Calculated properties

The (110) surface of Ir-Be compound IrBe in Pm-3m, No. 221 was studied in RPBE (remark: on (110), next to Be and Ir), where its activation barrier E_a for dissociating gaseous N2 on the surface, calculated with the RPBE functional equals 1.36 eV and its RPBE dissociative adsorption energy of N2 (adjacent fragments) equals -0.14 eV.
The (10-12) surface of Ca-Al compound CaAl5 in P6/mmm, No. 191 was studied in r2SCAN+rVV10, where its workfunction equals 3.92 eV.
strontium beryllium oxide (Sr2BeO3) in C2/c, No. 15 was studied in DFT-r2SCAN, where its Wulff-averaged surface energy equals 0.817 J/m², its surface area fraction of the dominant form on the equilibrium crystal shape equals 38 %, its flatness of the Wulff polyhedron equals 1.04, its elongation of the equilibrium crystal shape equals 1.21, its equilibrium morphology sphericity equals 0.93 and its energy of formation of a 5 nm nanocrystal equals -2.801 eV/atom.
Within DFT-r2SCAN, the (010) surface of scandium zirconium nitride (ScZr2N2) in Immm, No. 71 is found to have an E_surf of 1.59 J/m².
The (171) surface of zirconium copper germanide (Zr2CuGe4) in Cmcm, No. 63 was studied in the study of adsorption in HSE06+D4 (starting from r2SCAN's structures), where its OH adsorption energy (HSE06+D4) equals -1.387 eV.
Within PBE0, Mg16Nb31VO96 in P1 is found to have a DFT-PBE0 energy gap E_g of 4.95 eV.
DySiO in R-3m, No. 166 was studied in DFT-r2SCAN, where its density equals 6.67 g cm⁻³ and its energy above the convex hull of competing phases equals -8 meV/atom.
When BiFeO3 (R3c) is measured, the volume is 12.47 Å³/atom (295 K, diffraction). Within DFT-r2SCAN, rhombohedral BFO in R3c, No. 161 is found to have a cell volume per atom of 12.4 Å³/atom.